{"compound": "Pd₃Ru₂PtSi₃", "space_group": "Amm2, #38", "system": "+1% (001) biaxial strain", "method": "PBE", "DOS near EF (about ±0.2 eV) [states/eV per atom]": 0.570, "total energy per atom referenced to zero strain [meV/atom]": 1.539, "average in-plane normal stress (+ tensile, − compressive) [GPa]": 1.739}
{"compound": "PbSrNb2O6", "space_group": "P4/mmm", "method": "r2SCAN", "DOS near EF (about ±0.2 eV) [states/eV per atom]": 0.306}
{"compound": "Au₂InSb", "space_group": "P2₁/m, #11", "method": "AM05", "DOS near EF (about ±0.2 eV) [states/eV per atom]": 0.435}
{"compound": "RuCo₂Si₆", "space_group": "P-3m1, #164", "method": "r2SCAN", "DOS near EF (about ±0.2 eV) [states/eV per atom]": 0.318}
{"compound": "Pb₂HfRuO₆", "space_group": "Fm-3m, #225", "method": "PBEsol", "DOS near EF (about ±0.2 eV) [states/eV per atom]": 0.303, "DOS spin polarization near EF [%]": -76.31, "maximum local spin moment [μ_B]": 1.357}
{"compound": "Sn₄C₃Ge", "space_group": "P3m1, #156", "method": "PBE", "DOS near EF (about ±0.2 eV) [states/eV per atom]": 0.237}
{"compound": "La2NiTiO6", "space_group": "P4/mmm", "system": "at 6 GPa", "method": "PBE", "DOS near EF (about ±0.2 eV) [states/eV per atom]": 0.161, "DOS spin polarization near EF [%]": 10.31, "maximum local spin moment [μ_B]": 0.533, "measured": "La2NiTiO6 (P21/c) at ambient pressure: ordered moment 2.05 μB (for Ni, 1.5 K, neutron powder diffraction)"}
{"compound": "TaTi₃Si₄", "space_group": "Pmmm, #47", "system": "uniaxial [100] strain of +1.6%, laterally clamped", "method": "SCAN", "DOS near EF (about ±0.2 eV) [states/eV per atom]": 0.540}